First-principles data

Within PBE+D3(BJ), LiBiCl4 [C2/m] is found to have a cell length a of 11.89 Å, a cell parameter along the b axis of 3.922 Å, a unit-cell edge length c of 6.627 Å, a density of 3.902 g/cm^3, an average nearest-neighbor distance of 2.625 Å and a conventional-cell β of 99.83 degrees. In substituting for Pb in galena (PbS) [Fm-3m] (12.5% In) was studied in GGA-PBE, where its cell length a equals 5.973 Å, its mean dopant–neighbour distance over the 6 closest atoms equals 2.928 Å and its change in average atomic volume equals -1.709 %. A Pb_Pt center in L10 PdPt (under -0.5% of biaxial strain in the (001) plane, 6.25% Pb) was studied in GGA-PBEsol, where its cell length a equals 2.738 Å, its unit-cell edge length c equals 3.963 Å, its mean dopant–neighbour distance over the 12 closest atoms equals 2.797 Å and its change in average atomic volume equals 1.169 %. As measured, ZnO (Fm-3m) has a = 4.28 Å (powder, energy-dispersive synchrotron X-ray diffraction) and a density of 6.91 g/cm³ (rock salt). Within r²SCAN, rock-salt zinc oxide is found to have a cell length a of 4.278 Å, a density of 6.902 g/cm^3, an average nearest-neighbor distance of 2.139 Å and a shortest interatomic contact of 2.139 Å. NiAgSrAs2 [No. 119] (under +2% of biaxial strain in the (001) plane) was studied in GGA-PBEsol, where its cell length a equals 4.340 Å and its unit-cell edge length c equals 10.34 Å. Within GGA-PBE, ordered Ge0.2Si0.8 [No. 8] is found to have a cell length a of 6.774 Å, a cell parameter along the b axis of 3.912 Å and a unit-cell edge length c of 16.09 Å. Within GGA-PBEsol, a Bi_Se center in Te2Se [No. 5] (1 in 8) is found to have a cell length a of 7.323 Å, a cell parameter along the b axis of 4.287 Å, a unit-cell edge length c of 5.672 Å, a mean dopant–neighbour distance over the 2 closest atoms of 2.961 Å and a change in average atomic volume of 2.348 %. ordered In0.6Ga0.4P [No. 8] was studied in GGA-PBE, where its cell length a equals 7.079 Å, its cell parameter along the b axis equals 4.088 Å and its unit-cell edge length c equals 16.88 Å. Within PBE+D3(BJ), a Sn_In center in Ga3InSe3S [No. 156] (1 in 4) is found to have a cell length a of 3.787 Å, a unit-cell edge length c of 15.97 Å, a mean dopant–neighbour distance over the 4 closest atoms of 2.645 Å and a change in average atomic volume of -0.420 %. Fe substituting for Co in HfMnCoNi [F-43m] (12.5% Fe) was studied in DFT-LDA, where its cell length a equals 5.889 Å, its mean dopant–neighbour distance over the 8 closest atoms equals 2.546 Å and its change in average atomic volume equals -0.077 %. In the lab, Si (P63/mmc) shows a = 3.8, c = 6.28 Å (δ, hP4, metastable, decompressed from β-Si). hexagonal diamond silicon [No. 194] was studied in GGA-PBEsol, where its cell length a equals 3.826 Å and its unit-cell edge length c equals 6.327 Å. Within r²SCAN, Cl substituting for O (site 1 of 2) in MgSb2O6 [P42/mnm] (1 in 24) is found to have a cell length a of 4.749 Å, a unit-cell edge length c of 9.414 Å, a mean dopant–neighbour distance over the 3 closest atoms of 2.378 Å and a change in average atomic volume of 5.125 %. As measured, FeS2 (Pnnm) has a = 4.445, b = 5.425, c = 3.386 Å (diffraction, on the paper's own axes). Within r²SCAN, marcasite iron disulfide is found to have a cell length a of 4.431 Å, a cell parameter along the b axis of 5.401 Å and a unit-cell edge length c of 3.379 Å. A (110) film of Si2N2O (about 9 Å thick) was studied in GGA-PBEsol, where its cell length a equals 4.868 Å, its cell parameter along the b axis equals 5.250 Å, its average nearest-neighbor distance equals 1.656 Å and its thickness between the outermost atoms equals 7.835 Å. Within GGA-PBEsol, a sheet of SbInSe2Te is found to have a cell length a of 4.044 Å, an average nearest-neighbor distance of 2.829 Å, a thickness between the outermost atoms of 6.673 Å and a mean separation ⟨d⟩ between indium and its 6 closest neighbors of 2.806 Å. O substituting for N (site 3 of 3) in SrSi6N8 [Imm2] (1 in 16) was studied in GGA-PBEsol, where its cell length a equals 7.858 Å, its cell parameter along the b axis equals 9.311 Å, its unit-cell edge length c equals 4.824 Å, its mean dopant–neighbour distance over the 3 closest atoms equals 1.845 Å and its change in average atomic volume equals -0.043 %. Experiment gives Nb3Ir (Pm-3n) a = 5.139 Å (A15). Nb3Ir [Pm-3n] was studied in GGA-PBEsol, where its cell length a equals 5.113 Å. GaAl2InAs3Sb [No. 1] was studied in r²SCAN, where its cell length a equals 7.235 Å, its cell parameter along the b axis equals 8.340 Å and its unit-cell edge length c equals 8.348 Å. Within GGA-PBEsol, a Sb_S center in Cd4SSeTe2 [No. 6] (1 in 4) is found to have a cell length a of 7.255 Å, a cell parameter along the b axis of 4.414 Å, a unit-cell edge length c of 7.649 Å, a mean dopant–neighbour distance over the 4 closest atoms of 2.739 Å and a change in average atomic volume of 1.667 %. Within GGA-PBEsol, ordered Sc0.75Al0.25N [No. 65] is found to have a cell length a of 6.176 Å, a cell parameter along the b axis of 8.804 Å and a unit-cell edge length c of 3.099 Å. Within GGA-PBEsol, a Sb_Pb center (next to 3 S and 3 Se) in Pb3S2Se [No. 164] (16.7% Sb) is found to have a cell length a of 4.264 Å, a unit-cell edge length c of 9.952 Å, a mean dopant–neighbour distance over the 6 closest atoms of 2.861 Å and a change in average atomic volume of -1.710 %. Within rev-vdW-DF2, ordered W0.25Mo0.75Te2 [No. 44] is found to have a cell length a of 3.535 Å, a cell parameter along the b axis of 28.14 Å and a unit-cell edge length c of 6.123 Å. Within GGA-PBE, a Sn_Sb center (next to 3 Al and 1 In) in ordered In0.5Al0.5Sb [No. 160] (1 in 14) is found to have a cell length a of 4.533 Å, a unit-cell edge length c of 22.35 Å, a mean dopant–neighbour distance over the 4 closest atoms of 2.728 Å and a change in average atomic volume of -0.072 %. In the lab, Hf3N4 (cubic (c-Hf3N4), I-43d) shows a density of 13.06 g/cm³. spinel hafnium(IV) nitride was studied in GGA-PBEsol, where its cell length a equals 8.984 Å, its density equals 10.84 g/cm^3, its average nearest-neighbor distance equals 2.099 Å and its mean separation ⟨d⟩ between hafnium and its 4 closest neighbors equals 2.141 Å. Experimentally, Ni3Mo (Pmmn) has a = 5.06 Å (oP8, on the paper's own axes). D0a Ni3Mo was studied in GGA-PBEsol, where its cell length a equals 4.179 Å, its cell parameter along the b axis equals 4.964 Å, its unit-cell edge length c equals 4.405 Å, its density equals 9.886 g/cm^3, its average nearest-neighbor distance equals 2.475 Å and its shortest interatomic contact equals 2.468 Å. Within PBE+D3(BJ), Bi substituting for Se in WSSe [P-6m2] (1 in 8) is found to have a cell length a of 3.214 Å, a unit-cell edge length c of 12.76 Å, a mean dopant–neighbour distance over the 3 closest atoms of 2.870 Å and a change in average atomic volume of 2.391 %. A Ru_Fe center (next to 4 Co, 4 Fe and 4 Ni) in Ni2PdCo3Fe6 [No. 65] (16.7% Ru) was studied in GGA-PBEsol, where its cell length a equals 5.073 Å, its cell parameter along the b axis equals 15.23 Å, its unit-cell edge length c equals 3.512 Å, its mean dopant–neighbour distance over the 12 closest atoms equals 2.509 Å and its change in average atomic volume equals 0.728 %. Within GGA-PBE, an I_Te center in LiKTe [No. 129] (under -1% of biaxial strain in the (001) plane, 1 in 8) is found to have a cell length a of 4.795 Å, a unit-cell edge length c of 8.193 Å, a mean dopant–neighbour distance over the 4 closest atoms of 3.032 Å and a change in average atomic volume of 4.587 %. In the lab, MnSO4 (Cmcm) shows a = 5.267, b = 8.046, c = 6.848 Å (diffraction, on the paper's own axes). Within GGA-PBE, MnSO4 [Cmcm] is found to have a cell length a of 5.325 Å, a cell parameter along the b axis of 8.177 Å and a unit-cell edge length c of 6.924 Å. Within GGA-PBEsol, MnCr2O4 (manganese chromite) [No. 109] is found to have a cell length a of 5.944 Å and a unit-cell edge length c of 8.188 Å. Mn substituting for Fe (site 1 of 4) in Fe7Co4Ni3 [P4/mmm] (7.14% Mn) was studied in GGA-PBE, where its cell length a equals 2.747 Å, its unit-cell edge length c equals 21.53 Å, its mean dopant–neighbour distance over the 12 closest atoms equals 2.574 Å and its change in average atomic volume equals 0.762 %. Within PBE+D3(BJ), Ti2N2FBr [No. 25] is found to have a cell length a of 3.186 Å, a cell parameter along the b axis of 3.939 Å, a unit-cell edge length c of 7.086 Å, a density of 4.158 g/cm^3, an average nearest-neighbor distance of 2.103 Å and an average interlayer distance d of 7.087 Å.